Compound	Symmetry	Case	Functional	Remark	Result	measured
Co2B (dicobalt boride)	I4/mcm	[110] axis strained uniaxially by -1%	PET-OMat-S (machine-learned potential)	-	energy relative to the unstrained cell 0.930 meV/atom; uniaxial stress, positive in tension -3.372 GPa	-
V3Ta5	P4/mmm	-	PBEsol	doubtful: two programs disagree under PBEsol	reflectance at 589 nm 45.91 %; refractive index at 589 nm 2.834; extinction coefficient at 589 nm 2.502; extinction coefficient at 193 nm 2.616	-
InTlNa2Cl4	Imma	-	PET-MAD-S 1.6 (machine-learned potential)	-	bulk modulus 23 GPa	-
Rh3Co13	Cmm2	-	SevenNet-0 (machine-learned potential)	without LO-TO splitting	highest zone-center phonon frequency 284 cm⁻¹	-
YOI	R-3m	+2.4% biaxial strain in the (0001) plane, other dimensions held	rev-vdW-DF2	-	mean electron effective mass 1.30 electron masses	-
RhCaF6	R-3m	-	SevenNet-0 (machine-learned potential)	-	lowest optical phonon at the zone centre (negative if imaginary) -91.65 cm⁻¹	-
LiTiIrSn	F-43m	-	BLYP	-	lowest optical phonon at the zone centre (negative if imaginary) 146.4 cm⁻¹	-
FeLaC2	Cc	-	PBEsol	-	net magnetic moment 0.22 μB per atom	-
ordered Nb3Mo0.25W0.75	I4/mmm	(001) in-plane biaxial strain of -1%	PBEsol+DMFT	-	largest lasting moment of a d shell in the paramagnet 0.131 μB; largest instantaneous moment of a d shell 1.762 μB; mass enhancement of the quasiparticles 1.089	-
CaSeO3	P21/c	+0.75% biaxial strain in the (010) plane	MACE-MPA-0 (machine-learned potential)	-	volume 15.2 Å³ per atom	-
Al3Co3MoW	Pmm2	-	SevenNet-0 (machine-learned potential)	-	volume 13.5 Å³ per atom	-
InB4N5	I-4	-	r2SCAN	-	hole mass (harmonic mean over directions) 0.891 m_e; shear modulus (Hill average) 218.8 GPa; Young's modulus (Hill average) 530.2 GPa; elastic constant C11 571.7 GPa; elastic constant C12 143.7 GPa	-
CoSr2PO6	Fm-3m	-	PBEsol	-	density of states within about 0.2 eV of the Fermi level 0.378 states/eV per atom; spin polarisation near the Fermi level -99.94 %; shear modulus (Hill average) 95.05 GPa; Young's modulus (Hill average) 241.7 GPa; elastic constant C11 255.6 GPa; elastic constant C12 136.9 GPa	-
AgTlTe2	I-42d	-	TM	-	volume 34.3 Å³ per atom	AgTlTe2 (I-4m2): volume 29.23 Å³/atom (diffraction)
SnInBa2P	P21/m	-	SevenNet-0 (machine-learned potential)	without LO-TO splitting	highest zone-center phonon frequency 215 cm⁻¹	-
C2I4O2Pt2	C2/c	-	r2SCAN+D3(BJ)	doubtful	mean electron effective mass 1.96 electron masses	-